{"formula": "monoclinic hafnium dioxide", "case": "interstitial Fe diffusion, triply positive, unpaired electrons: 3", "xc": "DFT-r2SCAN", "remark": "If the spin changes on the way, to 5 unpaired electrons, the barrier in r2SCAN could be as low as 3.09 eV; If the spin changes on the way, to 5 unpaired electrons, the barrier in HSE06 could be as low as 2.86 eV; this method missed its lab check", "migration energy for three-dimensional diffusion [eV]": 3.42}
{"formula": "GaAs (gallium(III) arsenide)", "case": "interstitial Mo diffusion, net charge 0", "xc": "DFT-r2SCAN", "remark": "If the spin changes on the way, to 4 unpaired electrons, the barrier in r2SCAN could be as low as 1.26 eV; If the spin changes on the way, to 4 unpaired electrons, the barrier in HSE06 could be as low as 1.27 eV; If the spin changes on the way, to 2 unpaired electrons, the barrier in r2SCAN in the smaller cell could be as low as 1.69 eV", "migration energy for three-dimensional diffusion [eV]": 2.06}
{"formula": "Cd7ZnTe8", "sg": "F-43m", "xc": "r²SCAN+rVV10", "Zn–Te nearest-neighbor distance [angstrom]": 2.68, "Cd–Te nearest-neighbor distance [angstrom]": 2.80}
{"formula": "Ba2Ge", "sg": "Pnma", "case": "C on Ge's site", "xc": "r²SCAN with HSE06 band edges", "remark": "further charges may be stable", "number of unpaired electrons in the +2 charge state": 2, "number of unpaired electrons in the +1 charge state": 1}
{"formula": "ZnTe (zinc telluride)", "case": "vacancy-P pair (V_Zn–P_Te)", "xc": "DFT-r2SCAN", "remark": "P_Te–v_Zn can rearrange into a lower defect", "pair binding energy for (P_Te–V_Zn)⁻ formed from P_Te⁻ + V_Zn⁰ (positive if bound) [eV]": -0.17, "pair binding energy for (P_Te–V_Zn)²⁻ formed from P_Te⁻ + V_Zn⁻ (positive if bound) [eV]": -0.33, "pair binding energy for (P_Te–V_Zn)³⁻ formed from P_Te⁻ + V_Zn²⁻ (positive if bound) [eV]": -1.36}
{"formula": "(101) AlZn2Ni5 surface", "sg": "I4/mmm", "case": "outermost layer half a layer of Zn, subsurface Ni and Ni", "xc": "DFT-r2SCAN", "work function φ [eV]": 4.51}
{"formula": "Pb2ZrTiO6 (PZT 50/50)", "sg": "R3m", "case": "Mo incorporated on the Ti sublattice (Mo_Ti)", "xc": "DFT-HSE06", "(2+/+) double donor level above the valence band [eV]": 2.16, "(2+/+) double donor level below the conduction band [eV]": 1.75, "(+/0) donor level above the valence band [eV]": 2.53, "(+/0) donor level below the conduction band [eV]": 1.37, "(0/-) acceptor level above the valence band [eV]": 2.70, "(0/-) acceptor level below the conduction band [eV]": 1.20}
{"formula": "(010) TiSrBaSe4 surface", "sg": "P2_1/m", "case": "outermost layer Se, subsurface BaSrTiSe2", "xc": "r²SCAN+rVV10", "outward relaxation of surface Se atoms relative to the slab center [angstrom]": -0.11}
{"formula": "C15 Ir2Gd", "experiment": "volume 17.93 Å³/atom (diffraction)", "xc": "DFT-r2SCAN", "volume per atom [Å^3/atom]": 18.0}
{"formula": "(111) perovskite-type Rh3LuB surface", "case": "outermost layer LuRh3, subsurface B", "xc": "DFT-r2SCAN", "work function φ [eV]": 4.49}
{"formula": "bixbyite In2O3", "sg": "Ia-3", "case": "F on O's site next to Mg on In's site", "xc": "PBE0", "(+/0) donor level above the valence band [eV]": 0.74}
{"formula": "(111) TlCa3 surface", "sg": "Fm-3m", "case": "outermost layer half a layer of Ca, subsurface Tl", "xc": "DFT-r2SCAN", "work function φ [eV]": 2.70}